Computed values

- YbPt3 (#221): DFT-r2SCAN atomic volume 16.9 Å³/atom; vs measured: volume 16.39 Å³/atom (diffraction)
- Na2TlFeO4 (#10): r²SCAN+U atomic volume 12.1 Å³/atom
- CsRbMoO4 (#11): DFT-r2SCAN atomic volume 21.5 Å³/atom
- YBO2Te (#36): DFT-r2SCAN atomic volume 21.3 Å³/atom
- C4H3NO4S4 (#14): r²SCAN+rVV10 atomic volume 12.5 Å³/atom; vs measured: volume 13.06 Å³/atom (180 K, diffraction)
- Li2HfTeO6 (R3): DFT-r2SCAN atomic volume 10.6 Å³/atom
- Rb2Ag(CO3)2 (C2/m): DFT-r2SCAN atomic volume 16.0 Å³/atom
- Au8In3 (#12): DFT-r2SCAN atomic volume 18.5 Å³/atom
- Co2PdSi2 (P4/mbm): DFT-r2SCAN atomic volume 11.6 Å³/atom
- VMn2Al3 (#99): DFT-r2SCAN atomic volume 14.1 Å³/atom
- K2CuGeBr5 (Cmc21): r²SCAN+rVV10 atomic volume 28.6 Å³/atom
- Ca2Cu3Zn (#69): DFT-r2SCAN atomic volume 20.0 Å³/atom
- Ni6Ir2Si (#12): DFT-r2SCAN atomic volume 11.5 Å³/atom
- RbPbRhF6 (Imma): DFT-r2SCAN atomic volume 17.3 Å³/atom
- Ag3RuCl8 (#21): r²SCAN+rVV10 atomic volume 23.9 Å³/atom
- ScMnB4 (#55): DFT-r2SCAN atomic volume 8.8 Å³/atom
- LaVGe3 (#194): DFT-r2SCAN atomic volume 19.7 Å³/atom
- ZnVO3 (#2): r²SCAN+U atomic volume 13.7 Å³/atom
- In3Te (#44): r²SCAN+rVV10 atomic volume 28.9 Å³/atom
- MgMn5Se6 (C2/m): DFT-r2SCAN atomic volume 20.1 Å³/atom
- CaBr4 (#2): r²SCAN+rVV10 atomic volume 30.6 Å³/atom
- Ni15O16 (#166): r²SCAN+U atomic volume 9.5 Å³/atom
- CuGaAlO4 (#91): r²SCAN+U atomic volume 9.8 Å³/atom
- CuZnPdF6 (C2/c): r²SCAN+U atomic volume 12.2 Å³/atom